Computed values

* NbS (P3m1), Li substituting for Nb, 1 in 18: HSE (remark: doubtful: the cell isn't fully relaxed) substitutional energy -1.13 eV
* Nb2Mo3Si10 (Fmmm), (001) facet, 11.4 Å film: HSE03 WF 3.75 eV
* La3Cu4P4 (Immm): r²SCAN DOS within ~0.4 eV of E_F 0.367 states/eV per atom
* Sc5In4Ga (P4/mmm), (101) facet, 9.4 Å film: LDA (remark: doubtful: it includes the strain energy of another functional's geometry) surface energy γ 1.60 J m⁻²
* TiNbSi (P-62m): r²SCAN mean atomic volume 15.8 Å³/atom
* γ′-TaCo3, Pb-for-Ta substitution, 1 in 8: SCAN+rVV10 DOS within ~0.4 eV of E_F 0.821 states/eV per atom
* Ti5TaCo6, (010) slab, about 12 Å thick ({110} on the underlying cubic axes): BLYP WF 3.25 eV
* Ga5As3Se3 (Pmm2): GGA-PBEsol hole conductivity effective mass (directional harmonic mean) 0.407 m₀, Hill-averaged shear modulus G_H 27.16 GPa, modulus of elasticity (Hill average) 68.40 GPa, isotropic Poisson ratio (VRH) 0.259, polycrystalline longitudinal sound velocity 4.025 km/s, polycrystalline transverse sound velocity 2.295 km/s
* Nb2CuAl3 (P6_3/mmc), Pd-for-Cu substitution, 25% Pd: GGA-PBEsol DOS within ~0.4 eV of E_F 0.385 states/eV per atom
* Ti2NAs (P63/mmc), Bi substituting for Ti, 1 in 16: HSE12s DOS within ~0.4 eV of E_F 0.317 states/eV per atom
* FeCr2Se4 (C2/m), (110) facet, 10.2 Å film: GGA-PBEsol DOS within ~0.2 eV of E_F 0.733 states/eV per atom, spin polarization near the Fermi level 1.12 %, max. atomic spin moment m_s 2.774 Bohr magnetons
* MgCdZn2Se4 (P3m1), Bi substituting for Zn (site 1 of 2), 1 in 8: r2SCAN+D4 (remark: doubtful: the moment doesn't fit the electron count, so bands are partly filled on this k-mesh) net spin magnetization integrated over the cell 0.889 Bohr magnetons, max. atomic spin moment m_s 0.296 Bohr magnetons
* NbIr (P4/mmm), Sc-for-Ir substitution, 1 in 16: r2SCAN+rVV10+SOC substitutional energy 1.22 eV
* Rh3Ni2CuAl6 (C2/m), (001) surface, 18.7 Å film: r2SCAN+rVV10 surface energy γ 1.94 J m⁻²
* Ti3ZnN (P6_3/mmc), (10-10) facet, 9.8 Å film: r²SCAN surface energy γ 2.13 J m⁻²
* BaCuPd2O4 (Ama2): MACE-MPA-0 (machine-learned potential) Hill-averaged shear modulus G_H 55.69 GPa, modulus of elasticity (Hill average) 145.9 GPa, highest zone-center phonon frequency of the computed cell 476.9 cm⁻¹, E_mix (ref. BaCu3O4 and BaPd3O4, both Pm-3n) -2.828 meV/atom, isotropic Poisson ratio (VRH) 0.310, polycrystalline longitudinal sound velocity 5.222 km/s
* CsRbCaCl4 (I4mm): PET-MAD-S 1.6 (machine-learned potential) mean atomic volume 34.6 Å³/atom
* Fe2Pt2Cu5Ni (Pm): r²SCAN magnetization M 0.64 μB/atom
* TiTaAl4 (Cmcm): LDA DOS within ~0.4 eV of E_F 0.449 states/eV per atom
* WMo3S4Te4 (Cm): r2SCAN0 calculated largest spacing between adjacent energy levels near the Fermi level 1.782 eV, calculated E_LUMO − E_HOMO 1.782 eV
* SrCaAg (C2/m), (001) facet, 7.2 Å film: r2SCAN+SOC DOS within ~0.2 eV of E_F 0.933 states/eV per atom
* TaNb2WS8 (Imm2), neutral Nb vacancy defect, 24-atom cell, from the pure elements: LDA (remark: doubtful: it includes the strain energy of another functional's geometry) E_form 5.98 eV
* AgCu4 (I4/mmm), (110) facet, 5.6 Å film: HSE WF 4.37 eV
* H2Cd2O3 (P-3m1), two-dimensional (2D) nanosheet, 2 layers: HSE06+D3 valence band maximum below the vacuum level 4.64 eV
* Cu2HgGeSTe3 (Cm): PET-MAD-S 1.6 (machine-learned potential) Hill-averaged shear modulus G_H 20.92 GPa, modulus of elasticity (Hill average) 55.56 GPa, isotropic Poisson ratio (VRH) 0.328, polycrystalline longitudinal sound velocity 3.566 km/s, polycrystalline transverse sound velocity 1.804 km/s, Debye temperature from elastic constants 202.4 K
* W6PCl17 (Imm2), neutral Cl vacancy defect (site 2 of 8), 24-atom cell: HISS calculated largest spacing between adjacent energy levels near the Fermi level 0.686 eV, calculated E_LUMO − E_HOMO 0.686 eV, net spin magnetization integrated over the cell 3 Bohr magnetons, max. atomic spin moment m_s 0.655 Bohr magnetons
* Mg3Au2In (Pmc2_1): HISS DOS within ~0.4 eV of E_F 0.243 states/eV per atom
* WMo2Al (Fm-3m), Hg substituting for Al, 25% Hg: r²SCAN DOS within ~0.4 eV of E_F 0.741 states/eV per atom
* Ba3Pt4Sn4 (I-42m), Ca-for-Ba substitution, 1 in 9: r²SCAN substitutional energy 0.15 eV
* Ti3MoSi4 (Cmc2_1), neutral Ti antisite on the Mo site, 32-atom cell, from the pure elements: r²SCAN E_form -1.17 eV
* Cs6Na2Pb7Sb (Cm), middle pair: r²SCAN lattice parameter a 15.26 Å, lattice constant b 21.70 Å, cell length c 9.564 Å, d_min(Sb–Sb) 4.247 Å
* CdI2 (P-3m1), sheet, 3 layers: HSE06+D3 calculated smallest direct gap 3.508 eV; vs lab value: CdI2 (P63mc): smallest direct gap = 3.8 eV (at an unstated temperature, by optical reflectivity, on a single crystal)